Computed values

With WC, we obtain for CsTaCl6 (R-3) a volume of 29 Å³ per atom.
Calculations on cubic AuCu3Te2 (I4132, no. 214) with SevenNet-0 (machine-learned potential) (remark: without LO-TO splitting) yield a top optical phonon of 188 cm⁻¹.
With BEEF-vdW, we obtain for W$_{3}$TaB$_{4}$ (Amm2) ((100) biaxial strain, ε = +2%) a density of states within about 0.2 eV of the Fermi level of 0.342 states/eV per atom.
With SCAN+rVV10, we obtain for SrNi4O8 (R-3m) (remark: doubtful: it includes the strain energy of another functional's geometry) an energy of formation of -1.5 eV per atom.
Calculations on MgCdSe$_{2}$ (P$\bar{6}$m2) with PBEsol+D3(BJ) yield a theoretical band gap of 0.2 eV.
Calculations on Ti$_{4}$PbC$_{2}$Se (P$\bar{6}$m2) with PET-OMat-S (machine-learned potential) yield a volume of 15 Å³ per atom.
With HSE06, we obtain for Ta$_{6}$NiPt (Pm$\bar{3}$) a density of states within about 0.2 eV of the Fermi level of 0.685 states/eV per atom.
Calculations on GeBi$_{2}$S$_{2}$Te$_{2}$ (Pmm2) (at 1 GPa) with PBEsol yield a theoretical band gap of 0.0 eV.
Calculations on Mo (Im$\bar{3}$m) (+1.2% axial strain in the [001] direction) with r2SCAN+rVV10 yield a density of states within about 0.2 eV of the Fermi level of 0.568 states/eV per atom, a mean Fermi velocity of 8.358 10⁵ m/s, an energy relative to the unstrained cell of 3.092 meV/atom and a uniaxial stress, positive in tension of 5.099 GPa.
With rev-vdW-DF2, we obtain for HfTiCSi (R3m) (remark: doubtful: it includes the strain energy of another functional's geometry) an energy of formation of -0.8 eV per atom.
With PBEsol, we obtain for WV$_{3}$O$_{8}$ (P2/m) a volume of 10 Å³ per atom.
Calculations on ZnHgSeTe (P3m1) with PET-MAD-S 1.6 (machine-learned potential) yield an energy of formation of -0.4 eV per atom.
With HSE06, we obtain for thortveitite-type Mn$_{2}$As$_{2}$O$_{7}$ (FM) a net moment of 0.9 μB per atom.
With HSE06, we obtain for K$_{2}$ZnS$_{2}$ (Ibam) a theoretical band gap of 3.8 eV. Measurements on it find a band gap of 3.9 eV (powder, diffuse reflectance).
With PBEsol, we obtain for PtCu5Al4 (P3m1) a volume of 13 Å³ per atom.
With PBEsol, we obtain for TaRu (P4/mmm) (-0.75% axial strain in the [001] direction) a volume of 15 Å³ per atom. As measured, unstrained TaRu (P4/mmm) has a volume of 15.79 Å³/atom (diffraction).
With PBEsol, we obtain for HfZrTiO6 (I4mm) an energy of formation of -3.3 eV per atom.
Calculations on NaHSe (P2$_{1}$/m) (+0.75% [001]/[010] shear strain) with HISS yield a theoretical band gap of 4.0 eV.
With PBEsol, we obtain for La$_{4}$PtCu$_{2}$Pd (Pmm2) a theoretical band gap of 0.0 eV.
Calculations on Sc4Ta2O11 (P-1) with PBEsol yield an energy of formation of -3.4 eV per atom.
Calculations on TaW$_{2}$S$_{2}$Se$_{4}$ (P3m1) with r2SCAN+D3(BJ) yield an energy of formation of -0.8 eV per atom.
With MS0, we obtain for CuMo$_{7}$ (P4/mmm) a density of states within about 0.2 eV of the Fermi level of 0.845 states/eV per atom.
With HSE06, we obtain for delafossite ScCuO2 (R-3m) (+4.5% biaxial strain in the (11-20) plane) a lattice constant a of 3.317 Å, a lattice constant c of 17.88 Å, a density of 4.266 g/cm³, a mean distance to the nearest neighbour of 1.967 Å, a shortest distance from O to its first shell of neighbours of 1.910 Å and a longest distance from O to its first shell of neighbours of 1.910 Å. Experimentally, unstrained ScCuO2 (3-layer polytype, R-3m) has a = 3.216, c = 17.089 Å (diffraction).
Calculations on HfNbSeTe$_{3}$ (Pm) with LDA yield a density of states within about 0.2 eV of the Fermi level of 0.538 states/eV per atom.
With vdW-DF-cx, we obtain for Zr$_{4}$Co$_{4}$AlIn (C2/m) (remark: doubtful: it includes the strain energy of another functional's geometry) an energy of formation of -0.4 eV per atom.
Calculations on IrRb2Cl2Br4 (I4/mmm) (on the lattice of Cs2IrCl2Br4) with PBEsol (remark: doubtful: the smearing may have much effect on the result) yield a spin polarisation near the Fermi level of -58.31 % and a largest spin moment on one atom of 0.548 μB.
Calculations on Ta3Co2 (I4/mmm) with PBEsol yield a lowest optical phonon at the zone centre (negative if imaginary) of 93.11 cm⁻¹.
With HSE06, we obtain for AgAlSe2 (P42/m) an elastic constant C33 of 42.62 GPa, an elastic constant C44 of 1.93 GPa, a Poisson's ratio (Hill average) of 0.227, a longitudinal speed of sound in a polycrystal of 1.796 km/s, a transverse speed of sound in a polycrystal of 1.067 km/s and an elastic Debye temperature of 110.2 K.
With MACE-MPA-0 (machine-learned potential), we obtain for Fe$_{7}$Ni$_{3}$ (C2/m) (-1% axial strain in the [001] direction) a volume of 12 Å³ per atom.
With r2SCAN, we obtain for AuS2Cl (C2221) a mean electron mass of 0.54 electron masses.
Calculations on MgY$_{2}$Pd$_{3}$ (P4/mmm) with r2SCAN yield a density of 7.349 g/cm³ and a mean distance to the nearest neighbour of 2.917 Å.
With HSE12s, we obtain for NaHg2GaS4 (C2) a theoretical band gap of 2.0 eV.